First-principles data

intermetallic AgSn (space group P4/mmm) by PBEsol -> mean atomic volume 20.8 A^3/atom
LuTaO4 (lutetium tantalate) (space group P-4m2) by LDA -> mean atomic volume 10.7 A^3/atom [lab value: LuTaO4 (P2/c): volume = 11.92 Å³/atom (diffraction)]
alpha-germanium telluride (space group R3m), +1.5% strain applied along the [11-20] axis by PBEsol -> mean atomic volume 26.3 A^3/atom [lab value: unstrained GeTe (Fm-3m): volume = 27.27 Å³/atom (diffraction)]
ordered Ga0.5Al0.5N (space group R3m) by PBE -> mean atomic volume 11.3 A^3/atom
HfSSe (space group P3m1), biaxially strained by +2% in the (0001) plane by PBE+D3(BJ) -> mean atomic volume 23.6 A^3/atom
Co3Pd (space group C2/m), +0.75% biaxial strain in the (001) plane by MACE-MPA-0 (machine-learned potential) -> mean atomic volume 12.3 A^3/atom
ordered Sn0.875Si0.125 (space group P3m1), biaxially strained by +0.75% in the (0001) plane by r²SCAN -> mean atomic volume 33.7 A^3/atom
Al3InP4 (space group Amm2), +1.5% uniaxial strain along [100] by PET-OMat-S (machine-learned potential) -> mean atomic volume 22.3 A^3/atom
HfZr3S8 (space group C2/m) by PBEsol -> mean atomic volume 18.4 A^3/atom
Zr2CSn MAX phase, +1.6% strain applied along the [11-20] axis by PBE -> mean atomic volume 18.3 A^3/atom
TaNbCN (space group Pmm2) by r²SCAN -> mean atomic volume 11.1 A^3/atom
AgCrS2 (silver chromium disulfide) (space group R3m) by PBE -> mean atomic volume 18.4 A^3/atom [lab value: volume = 17.93 Å³/atom (4 K, diffraction)]
Fe (space group I4/mmm) by EAM (force field) (remark: doubtful) -> mean atomic volume 12.2 A^3/atom [lab value: Fe (Im-3m): volume = 11.73 Å³/atom (diffraction)]
Ga4P (gallium phosphide) (space group P-43m) by LDA -> mean atomic volume 19.4 A^3/atom
Sn2SiC (space group Cm) by PET-OMAD-S (machine-learned potential) -> mean atomic volume 21.4 A^3/atom
Sc3InGa2N6 (space group C2/c) by PET-OMAD-S (machine-learned potential) -> mean atomic volume 10.8 A^3/atom
KCdI3 (potassium cadmium iodide) (space group Pm-3m), pressurized to 2 GPa by PBEsol -> mean atomic volume 37.5 A^3/atom
YScTa2O8 (yttrium scandium tantalum oxide) (space group P2), -0.8% strain applied along the [010] axis by MACE-MPA-0 (machine-learned potential) -> mean atomic volume 12.5 A^3/atom
ordered Ba0.5Ca0.5SnO3 (space group Fm-3m) by PBEsol -> mean atomic volume 13.6 A^3/atom
CdS (cadmium sulfide) (space group P6_3mc), biaxially strained by +0.5% in the (10-10) plane by PBE -> mean atomic volume 26.2 A^3/atom [lab value: unstrained CdS (F-43m): volume = 24.81 Å³/atom (diffraction)]
Ti2O3 (titanium(III) oxide) (space group R-3m), pressurized to 3 GPa by PBE -> mean atomic volume 20.1 A^3/atom [lab value: Ti2O3 (R-3c) at ambient pressure: volume = 10.53 Å³/atom (diffraction)]
GaSc2H9 (gallium scandium hydride) (space group P-3m1) by PBE -> mean atomic volume 13.2 A^3/atom
ZrVCN (space group P4/mmm) by MACE-MPA-0 (machine-learned potential) -> mean atomic volume 10.8 A^3/atom
t-hafnium oxide, biaxially strained by +1% in the (110) plane by PBEsol -> mean atomic volume 11.0 A^3/atom [lab value: unstrained HfO2 (P21/c): volume = 11.53 Å³/atom (diffraction)]